Computed values

| compound | symmetry | case | measured | functional | remark | result |
|---|---|---|---|---|---|---|
| KTlAl2H8 | Cmmm | - | - | vdW-DF-cx | - | lowest Γ-point phonon frequency excluding acoustic modes (imaginary reported as negative) 27.29 1/cm |
| vacancy-ordered double perovskite Rb2PtBr6 | - | on the lattice of K2PtBr6 | - | GGA-PBE | without LO-TO splitting | highest optical phonon frequency at Γ 224 1/cm |
| KI | P63/mmc | at 3 GPa | KI (rocksalt, Fm-3m) at ambient pressure: band gap = 6.2 eV | GW (G0W0@PBE) | - | calculated minimum direct band gap 6.082 eV |
| NbMn2 | P63/mmc | -0.5% uniaxial strain along [11-20] | - | MACE-MPA-0 (machine-learned potential) | - | volume per atom 13.1 Å3/atom |
| Bi3SbTe6 | R3m | -0.5% biaxial strain in the (0001) plane | - | r²SCAN+D3(BJ) | - | energy difference ΔE with respect to the unstrained lattice 0.391 meV/atom; average of the two in-plane principal stresses (tension taken as positive) -0.351 GPa |
| wurtzite-derived MgGeN2 | - | - | - | GGA-PBEsol | - | volume per atom 12.0 Å3/atom |
| FePt2Ni3 | P4/mmm | +2% biaxial strain in the (001) plane, other dimensions held | - | PET-OMat-S (machine-learned potential) | - | energy difference ΔE with respect to the unstrained lattice 13.28 meV/atom; average of the two in-plane principal stresses (tension taken as positive) 7.878 GPa |
| SnO2 | P42/nmc | - | SnO2 (rutile, P42/mnm): band gap = 3.8 eV (powder, UV-vis-NIR diffuse reflectance) | HSE | - | calculated minimum direct band gap 2.684 eV |